WC gives L12 Ag3Mg in Pm-3m, cubic (-2.4% biaxial strain in the (001) plane) a DOS within ~0.2 eV of EF of 0.269 states/eV per atom, a mean magnitude of the group velocity on the Fermi surface of 12.27 10⁵ m/s and an average in-plane stress (tensile positive) of -1.702 GPa.
GGA-PBE gives tetragonal Rh2IrTa in P4/mmm, tetragonal (on the lattice of TaIrCo2) a DOS within ~0.2 eV of EF of 0.406 states/eV per atom and a mean magnitude of the group velocity on the Fermi surface of 6.244 10⁵ m/s.
GGA-PBEsol gives TaNbMoC2 in R3m (on the lattice of ZrNbMoC2) a DOS within ~0.2 eV of EF of 0.571 states/eV per atom, a direction-averaged ωp of 5.489 eV, a Drude plasma frequency for light polarized in the basal plane of 5.205 eV, a c-axis Drude plasma frequency of 6.016 eV, a product of resistivity and electron mean free path, averaged over directions of 8.700 10⁻¹⁶ Ω m² and an ab-plane ρ × λ of 9.454 10⁻¹⁶ Ω m².
TPSS predicts that Cu in Fm-3m (at 4.5 GPa) has a DOS within ~0.2 eV of EF of 0.289 states/eV per atom and a mean magnitude of the group velocity on the Fermi surface of 11.15 10⁵ m/s.
r²SCAN gives CrB-type NbB in Cmcm, orthorhombic a DOS within ~0.2 eV of EF of 0.224 states/eV per atom, a mean magnitude of the group velocity on the Fermi surface of 6.151 10⁵ m/s, a direction-averaged ωp of 4.915 eV and a product of resistivity and electron mean free path, averaged over directions of 14.24 10⁻¹⁶ Ω m².
LDA gives cubic Nb in Im-3m, cubic a DOS within ~0.2 eV of EF of 1.538 states/eV per atom and a mean magnitude of the group velocity on the Fermi surface of 5.551 10⁵ m/s.
GGA-PBEsol gives rock-salt SnAs in Fm-3m a DOS within ~0.2 eV of EF of 0.311 states/eV per atom, a mean magnitude of the group velocity on the Fermi surface of 15.12 10⁵ m/s, a direction-averaged ωp of 8.917 eV and a product of resistivity and electron mean free path, averaged over directions of 9.245 10⁻¹⁶ Ω m².
GGA-PBEsol gives MoNbSi in P3m1 (on the lattice of TaNbSi) a DOS within ~0.2 eV of EF of 0.658 states/eV per atom, a mean magnitude of the group velocity on the Fermi surface of 5.544 10⁵ m/s, a direction-averaged ωp of 5.951 eV, a Drude plasma frequency for light polarized in the basal plane of 6.060 eV, a c-axis Drude plasma frequency of 5.727 eV and a product of resistivity and electron mean free path, averaged over directions of 8.441 10⁻¹⁶ Ω m².
revPBE gives hexagonal AlTi2N in P6_3/mmc, hexagonal (+1.2% biaxial strain in the (0001) plane) a DOS within ~0.2 eV of EF of 0.472 states/eV per atom.
PW91 predicts that hexagonal Lu in P6_3/mmc, hexagonal has a DOS within ~0.2 eV of EF of 1.635 states/eV per atom and a mean magnitude of the group velocity on the Fermi surface of 3.156 10⁵ m/s.
GGA-PBE gives CsCl-type PtSc a DOS within ~0.2 eV of EF of 0.607 states/eV per atom and a mean magnitude of the group velocity on the Fermi surface of 7.258 10⁵ m/s.
GGA-PBEsol predicts that NaCl-type ScS has a DOS within ~0.2 eV of EF of 0.504 states/eV per atom, a mean magnitude of the group velocity on the Fermi surface of 7.555 10⁵ m/s, a direction-averaged ωp of 6.786 eV and a product of resistivity and electron mean free path, averaged over directions of 8.521 10⁻¹⁶ Ω m².
GGA-PBE predicts that rhombohedral Bi in R-3m (at 1 GPa) (remark: doubtful) has a DOS within ~0.2 eV of EF of 0.068 states/eV per atom.
GGA-PBEsol gives D022 TiAl3 in I4/mmm (-2% uniaxial strain along [110]) a DOS within ~0.2 eV of EF of 0.410 states/eV per atom, a mean magnitude of the group velocity on the Fermi surface of 4.811 10⁵ m/s, a direction-averaged ωp of 4.349 eV, a product of resistivity and electron mean free path, averaged over directions of 14.17 10⁻¹⁶ Ω m², a strain-induced change in total energy of 5.606 meV atom⁻¹ and a tension-positive uniaxial stress of -5.907 GPa.
AM05 gives WRu2Al in Fm-3m (on the lattice of NbRu2Al) a DOS within ~0.2 eV of EF of 1.189 states/eV per atom and a mean magnitude of the group velocity on the Fermi surface of 2.347 10⁵ m/s.
GGA-PBEsol gives PbSiGe2 in P-4m2 (on the lattice of SnSiGe2) a DOS within ~0.2 eV of EF of 0.080 states/eV per atom.
LDA predicts that orthorhombic PtIrMoW in Pmm2, orthorhombic has a DOS within ~0.2 eV of EF of 0.510 states/eV per atom and a mean magnitude of the group velocity on the Fermi surface of 5.305 10⁵ m/s.
GGA-PBEsol gives cubic NbC in Fm-3m, cubic (on the lattice of VC) a DOS within ~0.2 eV of EF of 0.283 states/eV per atom and a mean magnitude of the group velocity on the Fermi surface of 9.603 10⁵ m/s.
revPBE+D3(BJ) gives hcp Li in P63/mmc (+3% uniaxial strain along [0001]) a DOS within ~0.2 eV of EF of 0.457 states/eV per atom, a mean magnitude of the group velocity on the Fermi surface of 7.832 10⁵ m/s, a direction-averaged ωp of 6.845 eV, a Drude plasma frequency for light polarized in the basal plane of 6.955 eV, a c-axis Drude plasma frequency of 6.620 eV and a product of resistivity and electron mean free path, averaged over directions of 8.846 10⁻¹⁶ Ω m². In the lab, unstrained Li (Im-3m) shows a plasma energy of 6.4 eV (by fitting optical data) and a plasma energy of 6.4 eV (Drude fit to optical data).
GGA-PBEsol gives hexagonal AlTi in P-6m2, hexagonal a DOS within ~0.2 eV of EF of 1.248 states/eV per atom, a mean magnitude of the group velocity on the Fermi surface of 2.948 10⁵ m/s, a direction-averaged ωp of 4.696 eV, a Drude plasma frequency for light polarized in the basal plane of 5.140 eV, a c-axis Drude plasma frequency of 3.650 eV and a product of resistivity and electron mean free path, averaged over directions of 7.614 10⁻¹⁶ Ω m².
r²SCAN predicts that Ti2CGe MAX phase in P63/mmc (at 9 GPa) (remark: doubtful) has a DOS within ~0.2 eV of EF of 0.368 states/eV per atom.
r²SCAN predicts that orthorhombic PbSr2O3 in Immm, orthorhombic has a DOS within ~0.2 eV of EF of 0.133 states/eV per atom.
r²SCAN gives rhombohedral Ti2CN in R3m, rhombohedral a DOS within ~0.2 eV of EF of 0.381 states/eV per atom, a mean magnitude of the group velocity on the Fermi surface of 4.282 10⁵ m/s, a direction-averaged ωp of 4.205 eV, a Drude plasma frequency for light polarized in the basal plane of 4.137 eV, a c-axis Drude plasma frequency of 4.338 eV and a product of resistivity and electron mean free path, averaged over directions of 12.99 10⁻¹⁶ Ω m².
LDA gives perovskite-type Rh3YB in Pm-3m, cubic a DOS within ~0.2 eV of EF of 0.671 states/eV per atom.
r2SCAN+SOC predicts that hexagonal AuLaGe in P6_3mc, hexagonal (-0.75% biaxial strain in the (0001) plane) (remark: doubtful) has a DOS within ~0.2 eV of EF of 0.271 states/eV per atom.
LDA predicts that Rh2CuAl in P4/mmm (on the lattice of Pt2CuAl) has a DOS within ~0.2 eV of EF of 1.192 states/eV per atom and a mean magnitude of the group velocity on the Fermi surface of 2.764 10⁵ m/s.
GGA-PBE predicts that MoIr3 in P-6m2 has a DOS within ~0.2 eV of EF of 0.889 states/eV per atom and a mean magnitude of the group velocity on the Fermi surface of 4.524 10⁵ m/s.
r²SCAN predicts that L12 TiPd3 in Pm-3m (+1.6% uniaxial strain along [001]) (remark: doubtful) has a DOS within ~0.2 eV of EF of 0.325 states/eV per atom.
r²SCAN gives rock-salt TiN in Fm-3m, cubic (+1% biaxial strain in the (110) plane) a DOS within ~0.2 eV of EF of 0.418 states/eV per atom, a mean magnitude of the group velocity on the Fermi surface of 7.118 10⁵ m/s, a direction-averaged ωp of 7.759 eV, a product of resistivity and electron mean free path, averaged over directions of 6.080 10⁻¹⁶ Ω m², a strain-induced change in total energy of 3.530 meV atom⁻¹ and an average in-plane stress (tensile positive) of 5.980 GPa. In the lab, unstrained TiN (Fm-3m) shows a plasma energy of 7 eV.
LDA (VWN) gives cubic Cu2LiGe in Fm-3m, cubic a DOS within ~0.2 eV of EF of 0.232 states/eV per atom and a mean magnitude of the group velocity on the Fermi surface of 10.79 10⁵ m/s.
GGA-PBEsol gives B1 ScAs (-2% biaxial strain in the (001) plane) a DOS within ~0.2 eV of EF of 0.137 states/eV per atom, a direction-averaged ωp of 3.289 eV, a Drude plasma frequency for light polarized in the basal plane of 3.331 eV, a c-axis Drude plasma frequency of 3.202 eV, a product of resistivity and electron mean free path, averaged over directions of 34.79 10⁻¹⁶ Ω m² and an ab-plane ρ × λ of 33.93 10⁻¹⁶ Ω m².
RPBE gives AlB2-type TiB2 in P6/mmm, hexagonal (-4.5% biaxial strain in the (0001) plane) a DOS within ~0.2 eV of EF of 0.117 states/eV per atom, a direction-averaged ωp of 3.947 eV, a Drude plasma frequency for light polarized in the basal plane of 3.967 eV, a c-axis Drude plasma frequency of 3.907 eV, a product of resistivity and electron mean free path, averaged over directions of 21.70 10⁻¹⁶ Ω m² and an ab-plane ρ × λ of 21.21 10⁻¹⁶ Ω m².